formula  space group  case  functional  remark  highest zone-center phonon frequency [cm⁻¹]  lab value
Ca3 Ga1 N3  No. 123  -  rev-vdW-DF2  without LO-TO splitting  777  -
Au1 Br1 Ca2 O2  No. 166  -  MACE-MPA-0 (machine-learned potential)  without LO-TO splitting  494  -
wolframite-type InVO4  P2/c  -  DFT (PBEsol)  without LO-TO splitting  805  InVO4 (Cmcm): highest zone-centre phonon = 918 cm⁻¹ (Raman)
Cu1 Sn1 Zr2  No. 123  on the lattice of Ti2CuSn  SevenNet-l3i5 (machine-learned potential)  without LO-TO splitting  257  -
Ru4GeSi  P4/mmm  -  MACE-MPA-0 (machine-learned potential)  without LO-TO splitting  362  -
NiO2F2  P-1  -  r2SCAN+rVV10  without LO-TO splitting  1252  -
Si3Ge2Sn  Imm2  -  DFT (r2SCAN)  without LO-TO splitting  456  -
InN  P-6m2  -  DFT-LDA  without LO-TO splitting  308  InN (F-43m): highest zone-centre phonon = 457 cm⁻¹ (film, Raman scattering)
Ba1 Bi2 O4  No. 166  -  r2SCAN+rVV10  without LO-TO splitting  419  -
Y4Ti4Ga3Ge  I4mm  on the lattice of Y4Ti4Si3Ge  PET-OMat-S (machine-learned potential)  without LO-TO splitting  256  -
3C-SiC  No. 216  +2.25% shear strain between [110] and [001]  DFT (r2SCAN)  without LO-TO splitting  813  unstrained SiC (3C (zinc blende), F-43m): highest zone-centre phonon = 797.5 cm⁻¹ (292 K, FTIR reflectance)
WMoRu  P4/nmm  -  SevenNet-l3i5 (machine-learned potential)  without LO-TO splitting  199  -
L12 TiRh₃  -  +1.5% uniaxial strain along [001]  DFT (r2SCAN)  without LO-TO splitting  219  -
Ga1 In1 N4 Sc2  No. 6  on the lattice of Sc2InAlN4  SevenNet-l3i5 (machine-learned potential)  without LO-TO splitting  620  -
Au1 H5 Rb2  No. 107  +1.2% biaxial strain in the (001) plane  hybrid DFT (HSE06)  without LO-TO splitting  2090  -
Ag1 I6 In1 Na1 Y1  No. 146  +2% biaxial strain in the (0001) plane  hybrid DFT (HSE06)  without LO-TO splitting  153  -
Cd1 Fe2 Ti8 Zn1  No. 139  -0.75% uniaxial strain along [001]  DFT (r2SCAN)  without LO-TO splitting  346  -
Al5 Mo1  No. 38  -  DFT (PBEsol)  without LO-TO splitting  347  -
SOI2  P21/m  -  rVV10  without LO-TO splitting  1108  -
Ag2 Cd1 Se4 Sn1  No. 121  -  GAM  without LO-TO splitting  203  -
RbGaGeBr6  P312  -  DFT (PBEsol)  without LO-TO splitting  209  -
Mg1 N1 Zr3  No. 47  -2.4% biaxial strain in the (100) plane  DFT (PBEsol)  without LO-TO splitting  646  -
HfSi4C5  P3m1  -  r2SCAN+D3(BJ)  without LO-TO splitting  917  -
P1 Pd1 Y1  No. 194  -  DFT (PBEsol)  without LO-TO splitting  325  -